Calculated properties

Formula	Symmetry	System	Functional	Theoretical energy band gap [eV]	experimental value
In$_{4}$TeSe$_{2}$S	#156	-	HSE06@PBE	0.59	-
SnHfSiO6	P1	-	PBE0@PBE	5.82	-
SnAlBa	#187	cell parameters taken from BaAlGe	vdW-DF2	0.00	-
Sn$_{2}$PbBaO$_{6}$	#25	(100) plane strained biaxially by +2%	PBEsol	0.29	-
1T-tantalum ditelluride	#164	-	LDA	0.00	TaTe2 (C2/m): band gap = 0 eV (metallic, no gap)
ZnSnO2	P4mm	-	PBEsol0	2.87	-
SnHfPb$_{2}$O$_{6}$	#123	-	PBE	2.31	-
MgZn3Se4	R3m	-	revTPSS	1.70	-
AlAg	Pm-3m	-	LDA+SOC	0.00	-
Sn3MgO4	Amm2	-	GW (G0W0 from PBE)	1.62	-
beryllium bromide	#72	[001] axis strained uniaxially by -1.5%	HSE06@PBE	6.54	-
HfCoNi2Si4	Pm	-	WC	0.00	-